How well do first-principles methods describe SrFe2(P2O7)2 (P-1)?

### Volume
| source | value | notes |
|---|---|---|
| lab | 12.15 Å³/atom | 298 K, diffraction |
| r2SCAN+U | 12.28 Å³/atom | calculated |
| hybrid DFT (HSE06) | 12.42 Å³/atom | calculated |
| r2SCAN+U+rVV10 | 12.05 Å³/atom | calculated |
| PBE+U | 12.78 Å³/atom | calculated |